[PBEsol] Li2Si2O5 (lithium disilicate) in Ccc2, no. 37, O_i^{0}, 36-atom supercell, referenced to the pure elements: formation enthalpy = 1.48 eV
[optB88-vdW] YIrC2 in Amm2 (remark: doubtful: it includes the strain energy of another functional's geometry): E_form = -0.41 eV/atom
[LDA] PtCu3 (100) in P2/m, no. 10, 4.2-Å-thick slab: average distance from each atom to its closest neighbor = 2.428 Å, film thickness measured between the outermost atomic centers = 3.181 Å, min. internuclear distance = 2.403 Å
[PBEsol] ordered Ge0.5Si0.5O2 (010) in Cmmm, no. 65, 12.3-Å-thick slab: average distance from each atom to its closest neighbor = 1.797 Å, film thickness measured between the outermost atomic centers = 11.63 Å, min. internuclear distance = 1.701 Å
[PET-MAD-S 1.6 (machine-learned potential)] rocksalt sodium bromide: volume per atom = 26.3 Å³/atom; vs experimental value: volume = 26.64 Å³/atom (diffraction)
[r²SCAN] Ag3AsSe4 in I-42m, no. 121: a = 6.009 Å, unit cell dimension c = 11.57 Å
[LDA] ZrSeTe in P-3m1, no. 164, Cl_Se, 1/8 substitution: mean density of states in a window of roughly ±0.4 eV centred on EF = 0.309 states/eV per atom
[optB88-vdW] WMoSe3Te in Pmc21: E_form = -0.45 eV/atom
[SevenNet-0 (machine-learned potential)] Co in Fm-3m, (001) surface, 3.5 Å film: surface energy per unit area = 2.15 J/m²; vs experimental value: Co (Fm-3m): mean surface energy = 2.282 J/m² (high temperature, near melting point)
[MACE-MPA-0 (machine-learned potential)] VRuCoNiSi8 in Cm, no. 8: bulk modulus B0 = 150 GPa
[PBEsol] SiGeC2 in P4/mmm, (110) surface, 4.2 Å film (remark: doubtful): mean density of states in a window of roughly ±0.2 eV centred on EF = 0.529 states/eV per atom
[MEAM (force field)] FeNi4 in Immm, no. 71: lowest optical phonon frequency at Γ (imaginary shown as negative) = 129.2 cm^-1
[PBE] LuZrAu4 (100) in C2/m, no. 12, 8.9-Å-thick slab: average distance from each atom to its closest neighbor = 2.917 Å, film thickness measured between the outermost atomic centers = 7.427 Å, min. internuclear distance = 2.860 Å
[HSE06@PBE] ordered Ga0.75Al0.25N in Cmm2, no. 35, V_Al^{0}, biaxial ε∥ = +1% on (110), 32 atoms/cell: calculated largest gap near EF = 1.824 eV, calculated HOMO-LUMO energy gap ΔEHL = 0.961 eV, net magnetic moment of the simulation cell (spin only) = 3 μB, maximum local spin moment = 0.227 μB; vs experimental value: Ga0.75Al0.25N (alloy): optical gap = 4.2 eV (film, nanostructure, 10 K, approximate absorption edge, waveguide layer in GaN quantum dot heterostructure, photoluminescence excitation)
[revTPSS] MoSeTe in P-3m1, no. 164, freestanding sheet, 3 monolayers (remark: doubtful): ionization energy = 5.00 eV
[PBEsol] GeSi2 in P3m1: a = 3.902 Å, unit cell dimension c = 9.551 Å, mass density = 3.397 g/cm³, average distance from each atom to its closest neighbor = 2.378 Å, minimum pair distance r_min (H atoms omitted) = 2.352 Å